Calculated properties

Compound, Space group, Case, Method, Remark, Theoretical minimum direct band gap [eV], experimental value
Ruddlesden-Popper Ba2SnO4, -, +1.5% biaxial strain in the (110) plane, GGA-PBEsol, -, 2.905, -
beta-Si3N4, P63/m, -3% uniaxial strain along [1-100], GFN1-xTB (tight binding), -, 5.313, "unstrained Si3N4 (Fd-3m): band gap = 4.85 eV (powder, soft X-ray emission and absorption)"
matlockite (PbFCl), -, at 1 GPa, HSE06@PBE, -, 4.508, "PbFCl (P4/nmm) at ambient pressure: optical gap = 4.59 eV (single crystal, transmission edge)"
ordered Hg0.25Zn0.75S, No. 115, +2.4% biaxial strain in the (001) plane, HSE06@PBE, -, 2.264, -
InGa3O6, Cm, -2.4% biaxial strain in the (100) plane, LDA, -, 1.750, "In0.5Ga1.5O3 (alloy, monoclinic beta-Ga2O3 type (dominant), C2/m): band gap = 4.55 eV (film)"
wurtzite AlN, P63mc, -0.5% biaxial strain in the (0001) plane, HSE06@PBE, -, 5.499, "unstrained AlN (adamantine, P63mc): band gap = 6.2 eV (300 K)"
HfZr2TiO8, I-42m, "-3% biaxial strain in the (110) plane, other dimensions held", HSE06, -, 5.325, -
ordered ZnS0.5Se0.5, No. 160, +1.5% uniaxial strain along [1-100], LDA, -, 1.082, -
Hf2 S3 Se3 Ti1, No. 156, +2.4% biaxial strain in the (0001) plane, r2SCAN0, -, 1.755, -
Mg1 O3 Ti1, No. 161, on the lattice of MgSiO3, HSEsol, -, 5.503, "unstrained Mg1 O3 Ti1 (geikielite, R-3): band gap = 3.7 eV"
ordered Sn0.5Ge1.5SiN4, No. 6, +3% biaxial strain in the (001) plane, HSE06@PBE, -, 3.363, -
CSiO4, Cmmm, -, HSE06@PBE, -, 4.234, -
O6 Si2 Zr1, No. 21, at 3 GPa, HSE06, -, 7.011, -
ordered MoS0.5Se1.5, No. 10, +1.5% shear strain between [010] and [001], PBE+D3(BJ), -, 1.107, -
ZnPb3O4, P4mm, -, PBE+D3(BJ), -, 1.764, -
ordered W0.5Mo0.5Se2, -, two-dimensional (2D) nanosheet, HSEsol, "doubtful: the step to a band edge, which was taken from another method's bands, may not hold here", 0.349, -